Computed values

r²SCAN gives MgPt3 (space group Cmmm) a density of states within about 0.2 eV of the Fermi level of 0.674 states/eV per atom, a mean Fermi velocity of 5.409 10⁵ m/s, a Drude plasma energy (mean over directions) of 7.212 eV and a resistivity times mean free path, ρλ (mean over directions) of 6.594 10⁻¹⁶ Ω m².
HISS gives In4HgAs4S (space group R3m) a computed band gap of 0.72 eV.
r²SCAN gives Zn6Ir (space group Fm-3m) a density of 9.280 g/cm³, a mean distance to the nearest neighbour of 2.644 Å, a lattice constant a of 7.479 Å and a mean distance from the Ir site to its 12 nearest neighbours of 2.644 Å.
r²SCAN predicts that TaNbNi6 (space group Cmmm) has a volume of 12.0 Å³ per atom.
LDA gives SnSiGe2 (space group Pmm2) a computed band gap of 0.00 eV.
GGA-PBEsol predicts that MoNi2P2 (space group P-3m1) (remark: without LO-TO splitting) has a top optical phonon of 431 cm⁻¹.
r²SCAN gives ZnZr3 (space group Pm-3n) a volume of 20.6 Å³ per atom.
Stillinger-Weber (force field) predicts that Cd4ZnSeTe4 (space group I-4m2) has a volume of 31.5 Å³ per atom.
SevenNet-0 (machine-learned potential) gives RhNiRu (space group I4mm) (remark: without LO-TO splitting) a top optical phonon of 240 cm⁻¹.
BEEF-vdW predicts that BiBaAsO6 (space group P312) (remark: without LO-TO splitting) has a top optical phonon of 608 cm⁻¹.
HSE06+BSE predicts that InAl2YO6 (space group R-3) has a refractive index at 589 nm with excitons of 1.961.
r²SCAN gives PdSrBr6 (space group R-3) an energy of formation of -1.16 eV per atom.
r²SCAN gives CuMn3 (space group Pm-3m) (using the Mn3Pt cell parameters) a net moment of 2.78 μB per atom.
HISS+SOC predicts that Li4Cs2Br3Cl3 (space group I222) has a volume of 27.5 Å³ per atom.
LDA predicts that SnSi3O8 (space group P3) (remark: doubtful: it includes the strain energy of another functional's geometry) has an energy of formation of -2.63 eV per atom.
GGA-PBEsol predicts that InGaAlAs3 (space group P3m1) has an elastic constant C33 of 129.9 GPa, an elastic constant C44 of 30.87 GPa, a Poisson's ratio (Hill average) of 0.270, a Vickers hardness (empirical estimate) of 5.294 GPa, a longitudinal speed of sound in a polycrystal of 4.753 km/s and a transverse speed of sound in a polycrystal of 2.667 km/s.
r2SCAN+D3(BJ) gives GaCl2Br (space group C2/m) (at 6 GPa) a lowest optical phonon at the zone centre (negative if imaginary) of -40.56 cm⁻¹.
vdW-DF3-opt1 gives Cu8SeO3 (space group F-43m) a volume of 15.0 Å³ per atom.
AM05 predicts that LiBaP (space group P63/mmc) has a computed band gap of 0.98 eV.
GGA-PBEsol predicts that CsCl-type LaIn (space group Pm-3m) has a density of states within about 0.2 eV of the Fermi level of 0.595 states/eV per atom, a mean Fermi velocity of 3.313 10⁵ m/s, a Drude plasma energy (mean over directions) of 3.095 eV and a resistivity times mean free path, ρλ (mean over directions) of 30.73 10⁻¹⁶ Ω m².
rVV10 gives Sb2Se2Te (space group R-3m) (uniaxial strain ε = -2% along [11-20]) (remark: doubtful: the gap is so narrow that the bands may be crossed or inverted) a computed smallest direct gap of 0.127 eV.
GGA-PBEsol gives CsHTe3 (space group P21) a volume of 37.0 Å³ per atom.
r²SCAN predicts that Rh2Ni (space group I4/mmm) (using the IrRh2 cell parameters) has a density of states within about 0.2 eV of the Fermi level of 1.112 states/eV per atom, a mean Fermi velocity of 3.936 10⁵ m/s, a spin polarisation near the Fermi level of -28.80 %, a largest spin moment on one atom of 1.061 μB, a Drude plasma energy (mean over directions) of 6.829 eV and a Drude plasma energy (in the basal plane) of 7.210 eV.
r²SCAN predicts that Rb2KTlI4 (space group P2/m) (+2.4% uniaxial strain along [100]) has a lowest optical phonon at the zone centre (negative if imaginary) of 23.67 cm⁻¹, a mean electronic relative permittivity of 3.114 and a long-wavelength refractive index (mean over directions) of 1.764.
r²SCAN predicts that Ca3NbSn2O9 (space group P-3m1) (remark: without LO-TO splitting) has a top optical phonon of 857 cm⁻¹.
r²SCAN gives Fe2BiSbO8 (space group Immm) (remark: not the ground state) a net moment of 0.83 μB per atom.
r²SCAN predicts that Ag2Al7 (space group P-31m) has a resistivity from phonons at 300 K (in the basal plane) of 6.568 μΩ cm, a resistivity from phonons at 300 K (along c) of 7.482 μΩ cm, an electron-phonon coupling constant λ of 0.438 and an electrons' mean free path at 300 K of 13.17 nm.
GGA-PBEsol predicts that alpha-quartz silica (at 1.5 GPa) has a computed smallest direct gap of 6.074 eV. In the lab, SiO2 (P42/mnm) at ambient pressure shows an optical gap of 8.75 eV (single crystal, 290 K, optical absorption threshold).
DD-r2SCANH predicts that CuK4RbO2Te (space group P4/mmm) has a computed band gap of 3.86 eV.
r²SCAN gives scandium vanadate (space group P2/c) (uniaxial strain ε = -1.6% along [010]) a computed smallest direct gap of 2.376 eV. Experimentally, unstrained ScVO4 (I41/amd) has an optical gap of 3.49 eV (77 K, lowest band of the luminescence excitation spectrum).
HSEsol gives K3BiSe4 (space group Cmmm) a computed band gap of 0.00 eV.
HSE gives AlNiGe (space group F-43m) (uniaxial strain ε = +2.4% along [110]) a lowest optical phonon at the zone centre (negative if imaginary) of 197.8 cm⁻¹.